Computed values

PtZrS₂Se₂ (Pm) / MS2 / directionally averaged hole effective mass (harmonic mean) 0.734 m_0
TaSnS2 (P63/mmc) / GGA-PBEsol / unit cell dimension a 3.286 Å / unit-cell edge length c 17.43 Å / crystal density 7.414 g/cm³ / mean NN distance 2.541 Å / smallest interatomic separation 2.456 Å [measured: a = 3.307, c = 17.44 Å (neutron powder diffraction), density = 7.31 g/cm³ (density from cell, neutron powder diffraction)]
alpha-Sr2VO4 (I4/mmm), (001) surface, 12.6 Å film / HSE / calculated electronic band gap 0.0 eV [measured: Sr2VO4 (I4/mmm): band gap = 0.2 eV (film, optical conductivity)]
CoRuSi (P6̄2m) / PET-OMat-S (machine-learned potential) / Voigt–Reuss–Hill shear modulus 42.96 GPa / VRH Young's modulus 120.8 GPa / elastic stiffness c11 264.2 GPa / elastic stiffness c12 222.0 GPa / elastic stiffness c13 187.7 GPa / elastic stiffness c33 230.0 GPa
pyrite-type zinc diselenide, (110) slab, 6.6 Å slab / GGA-PBEsol / E_vac − E_VBM 5.1 eV
dicalcium cuprate (Ca₂CuO₃) (Immm), (001) slab, 18.1 Å slab / DFT-LDA (remark: doubtful) / DOS within ~0.2 eV of E_F 0.108 states/eV per atom
Nb₂TaC₃ (Immm), (001) slab, 9.5 Å slab / vdW-DF-cx / E_vac − E_F 4.0 eV
Ga₃In₃S₂Se₄ (Cm) / SevenNet-l3i5+D3(BJ) (machine-learned potential) / E_f -0.5 eV atom⁻¹
Sn4S3O5 (P1) / MACE-MPA-0+D3(BJ) (machine-learned potential) / E_f -1.2 eV atom⁻¹
FeNi₃ (Pmmn), (100) slab, 6.1 Å slab / GGA-PBE / mean NN distance 2.462 Å / separation of the film's two opposite outermost atomic planes 4.062 Å / smallest interatomic separation 2.457 Å
Al₂GaScN₄ (Cm) / GGA-PBEsol / unit cell dimension a 11.74 Å / lattice parameter b 3.220 Å / unit-cell edge length c 5.584 Å
VZr₂N₃ (P3̄m1) / GGA-PBEsol (remark: doubtful) / bulk modulus 278 GPa
BaSiN₂ (Cmce), (001) slab, 7.7 Å slab / GGA-PBE / E_vac − E_VBM 3.0 eV
AlMnO₃ (P1̄), F replacing O (site 2 of 3), sublattice concentration 1/18 / GGA-PBE / ΔE_sub -0.3 eV
Hf₃CN₂ (I4/mmm), (110) slab, 9.2 Å slab / GGA-PBE / mean NN distance 2.196 Å / separation of the film's two opposite outermost atomic planes 7.065 Å / smallest interatomic separation 2.099 Å
CsCl-type iron rhodium / GGA-PBE / net spin moment 2.1 Bohr magnetons per atom [measured: saturation moment per atom = 1.85 μB (CsCl-type, polycrystal, 52.0 at.% Rh; high-temperature ferromagnetic phase, extrapolated to 0 K, magnetization)]
beta-GaS (P63/mmc), sheet, 3 layers / DFT-LDA / directionally averaged hole effective mass (harmonic mean) 5.372 m_0
Cs2Pb2IBr5 (I4/mmm) / PET-OMAD-S+D3(BJ) (machine-learned potential) / volume 40 Å³/atom
HfZr3O8 (P1) / MACE-MPA-0 (machine-learned potential) / volume 12 Å³/atom
V₂CrAuO₇ (C2), neutral O-site vacancy (next to 1 Au, 1 Cr and 1 V), supercell size: 33 atoms, reference: pure elements / DFT-LDA (remark: doubtful: it includes the strain energy of another functional's geometry) / defect formation energy 3.7 eV
Al₃CuNiIr (P4mm), (110) slab, 6.3 Å slab / GGA-PBE / mean NN distance 2.521 Å / separation of the film's two opposite outermost atomic planes 4.588 Å / smallest interatomic separation 2.413 Å
VTa₂C₃ (Immm) / r²SCAN / DOS within ~0.2 eV of E_F 0.426 states/eV per atom
HgTe (I-4m2), (100) surface, 14.7 Å film / DFT-LDA / DOS within ~0.2 eV of E_F 0.365 states/eV per atom
HfWO4 (P-1), (100) surface, 5.0 Å film / GGA-PBE / E_vac − E_VBM 3.5 eV